Simulation summary

crystal & symmetry & case & theory & remark & volume [Å³/atom] & measured \\
\hline
In8PAs3Sb4 & R3m & - & PET-MAD-S 1.6 (machine-learned potential) & - & 31.2 & - \\
Na2TiO3 & Imm2 & - & DFT (r2SCAN) & - & 11.6 & - \\
Ca$_2$La$_4$Sn$_2$ON & I4/mmm, #139 & - & DFT (PBEsol) & - & 24.4 & - \\
KRuO$_3$ & P2$_1$/m, #11 & - & DFT (PBEsol) & doubtful & 14.0 & - \\
In$_2$S$_3$ & I4$_1$md, #109 & - & DFT (r2SCAN) & - & 30.8 & In2S3 (R-3c): volume = 21.83 Å³/atom (diffraction) \\
CaAg$_2$Ge & R$\bar{3}$m, #166 & - & DFT (PBEsol) & - & 21.0 & - \\
Pt$_3$SeS$_5$ & R3, #146 & - & HSE06+D3(BJ) & doubtful: it relaxed to a cell whose proportions differ from the given one's by over 8% & 17.3 & - \\
BaAlCu$_2$ & R3m, #160 & - & r2SCAN+D3(BJ) & - & 23.0 & - \\
Zr2MoAg & P4/mmm & - & SCAN & - & 19.2 & - \\
PtPdAg$_4$ & Pmmm, #47 & - & hybrid DFT (HSE06) & - & 16.6 & - \\
perovskite LaInO$_3$ & - & - & r2SCAN0 & - & 13.8 & volume = 13.97 Å³/atom (295 K, diffraction) \\
rock-salt HfN & Fm$\bar{3}$m, #225 & - & LAK & - & 11.8 & volume = 11.53 Å³/atom (diffraction) \\
LiZnP & F$\bar{4}$3m, #216 & at 12 GPa & DFT-LDA & - & 12.9 & LiZnP (F-43m) at ambient pressure: volume = 16.08 Å³/atom (diffraction) \\
VFeCoSi & F$\bar{4}$3m, #216 & - & SevenNet-l3i5 (machine-learned potential) & - & 11.3 & - \\
NbTe$_2$Br$_2$ & P$\bar{1}$, #2 & - & r2SCAN+D3(BJ) & - & 29.5 & - \\
Ir$_2$CoAl$_4$ & R$\bar{3}$m, #166 & - & hybrid DFT (HSE06) & - & 14.2 & - \\
In$_3$Ga$_2$P$_4$Sb & R3m, #160 & -0.8% biaxial strain in the (0001) plane & hybrid DFT (HSE06) & - & 24.9 & - \\
half-Heusler CoNbSb & F$\bar{4}$3m, #216 & - & DFT (PBEsol) & - & 17.1 & - \\
HfO$_2$ & Pca2$_1$, #29 & -1.5% uniaxial strain along [001] & PET-MAD-S 1.6 (machine-learned potential) & - & 11.0 & unstrained HfO2 (P21/c): volume = 11.53 Å³/atom (diffraction) \\
La2CuAuZn4SnGe & Amm2 & - & HISS & - & 20.5 & - \\
Zr$_2$Ag$_3$Ge & Pmm2, #25 & - & MACE-MPA-0 (machine-learned potential) & - & 18.9 & - \\
ZrO2 & P42/nmc & -2% uniaxial strain along [001] & MS-B86bl & - & 11.4 & unstrained ZrO2 (P42/nmc): volume = 11.13 Å³/atom (diffraction) \\
Ca$_2$NiN$_2$ & C2/m, #12 & - & DFT (r2SCAN) & - & 15.0 & Ca2NiN2 (I4/mmm): volume = 15.56 Å³/atom (297 K, diffraction) \\
In2GaAlP4 & Pm & - & DFT-LDA & - & 22.3 & - \\